{"compound": "La2O3", "space_group": "Pnma", "method": "HSE", "calculated band gap [eV]": 3.9, "experiment": "La2O3 (P-3m1): band gap = 5.4 eV"}
{"compound": "chalcopyrite AgGaS2", "system": "uniaxial [110] strain of -1.2%", "method": "HSE", "calculated band gap [eV]": 2.2, "experiment": "unstrained AgGaS2 (I-42d): band gap = 2.73 eV (direct)"}
{"compound": "Cu2Pt3", "space_group": "P-3m1", "method": "GGA-PBEsol", "calculated band gap [eV]": 0.0}
{"compound": "In2GaP3", "space_group": "I-4m2", "system": "under an applied pressure of 4 GPa", "method": "LDA", "calculated band gap [eV]": 1.0}
{"compound": "TiAu2", "space_group": "P2/m", "method": "HISS", "calculated band gap [eV]": 0.0}
{"compound": "NaSe", "space_group": "P-1", "method": "HSE", "calculated band gap [eV]": 2.1}
{"compound": "Zn7Se4S2Te", "space_group": "Cm", "system": "under +5.4% shear between [001] and [010]", "method": "HSE", "calculated band gap [eV]": 1.8}
{"compound": "Hg3Zn5S5Se3", "space_group": "P3m1", "system": "+2.4% biaxial strain parallel to (0001)", "method": "optB86b-vdW", "calculated band gap [eV]": 0.0}
{"compound": "TaNb2Ru", "space_group": "F-43m", "system": "at the lattice parameters of TaV2Ru", "method": "HSEsol", "calculated band gap [eV]": 0.0}
{"compound": "GeVCSn", "space_group": "Cc", "system": "under an applied pressure of 5 GPa", "method": "HSE", "calculated band gap [eV]": 0.0}
{"compound": "Al6PAs5", "space_group": "C222", "method": "HSE", "calculated band gap [eV]": 2.1}
{"compound": "SrEuPt2Ge6", "space_group": "Amm2", "method": "PBEsol+U", "calculated band gap [eV]": 0.0}
{"compound": "ordered HgSe0.75Te0.25", "space_group": "R3m", "system": "at the lattice parameters of Cd4Se3Te", "method": "HSE", "calculated band gap [eV]": 0.0}
{"compound": "ZrS", "space_group": "I41md", "method": "GFN1-xTB (tight binding)", "remark": "doubtful: the gap is so narrow that the bands may be crossed or inverted", "calculated band gap [eV]": 0.1, "experiment": "ZrS (NaCl type, Fm-3m): band gap = 0 eV (a metal, no gap)"}
{"compound": "Pb2BiInS5", "space_group": "Cmc21", "system": "on the lattice of Ba2BiInS5", "method": "HSE", "calculated band gap [eV]": 2.0}
{"compound": "ordered WSi0.5Ge0.5", "space_group": "P2/m", "system": "at the lattice parameters of Ti2SiGe", "method": "vdW-DF2", "calculated band gap [eV]": 0.0}
{"compound": "L12 MnNi3", "system": "-1.6% biaxial strain parallel to (001)", "method": "HSE", "calculated band gap [eV]": 0.0, "experiment": "unstrained MnNi3 (ordered fcc, Pm-3m): band gap = 0 eV (metallic, no gap)"}
{"compound": "Zn2STe", "space_group": "R3m", "method": "HISS+SOC", "calculated band gap [eV]": 1.3, "experiment": "ZnS0.5Te0.5 (alloy): band gap = 2.36 eV"}
{"compound": "Hf2SnSSe5", "space_group": "Cm", "system": "+3% uniaxial strain along [010]", "method": "HSE06+D3(BJ)", "calculated band gap [eV]": 0.3}
{"compound": "CrB4", "space_group": "Immm", "system": "(001) plane strained biaxially by +1.6%, remaining dimensions unchanged", "method": "LDA", "calculated band gap [eV]": 0.0}
{"compound": "MnGe", "space_group": "P6/mmm", "system": "at the lattice parameters of MnSn", "method": "HSE", "calculated band gap [eV]": 0.0, "experiment": "unstrained MnGe (P213): band gap = 0 eV (a metal, no gap)"}
{"compound": "SnGeS2", "space_group": "Pm", "method": "LDA (VWN)", "remark": "doubtful: the gap is so narrow that the bands may be crossed or inverted", "calculated band gap [eV]": 0.1}
{"compound": "CdPb5S2Se4", "space_group": "P1", "system": "on the lattice of CdHg5S2Se4", "method": "optB88-vdW", "calculated band gap [eV]": 0.4}
{"compound": "NaGaSi", "space_group": "P63/mmc", "method": "TASK", "calculated band gap [eV]": 0.7}